Computed values

According to r2SCAN, La2As3S (space group P21/m) has a volume of 24.9 Å³/atom.

According to r2SCAN+rVV10, Cs3 S4 Sb1 (space group Pnma) has a volume of 35.8 Å³/atom. Experiment gives Cs3 S4 Sb1 (Pnma) a volume of 36.21 Å³/atom (298 K, diffraction).

According to r2SCAN+rVV10, Pb26 S27 Si1 (space group R3m) has a volume of 26.2 Å³/atom.

According to HSE06, Ga1 Li1 Nb2 O4 (space group P6_3/mmc) has a volume of 10.7 Å³/atom.

According to r2SCAN, C37 W35 (space group P-6m2) has a volume of 10.3 Å³/atom.

According to HSE06, N8 Si5 Ti1 (space group Pm) has a volume of 10.9 Å³/atom.

According to HSEsol, B2 O6 Pb1 Ti1 (space group R-3) has a volume of 11.1 Å³/atom.

According to r2SCAN, MgTi4C2N3 (space group R-3m) has a volume of 9.9 Å³/atom.